Crystal  Space group  Theory  Result  expt.
MnP-type PdGe  Pnma  r2SCAN  lattice constant a 5.798 Å; cell length b 3.546 Å; cell parameter along the c axis 6.283 Å; D_calc 9.206 g cm⁻³; mean nearest-neighbour (NN) spacing 2.496 Å; avg. distance from Ge to its 8 NNs 2.673 Å  a = 5.782, b = 3.481, c = 6.259 Å (diffraction, on the paper's own axes)
orthorhombic Cd4S3Se  Amm2  PBE  lattice constant a 4.242 Å; cell length b 8.487 Å; cell parameter along the c axis 12.00 Å; D_calc 4.805 g cm⁻³; mean nearest-neighbour (NN) spacing 2.582 Å; avg. distance from Cd to its 4 NNs 2.598 Å  -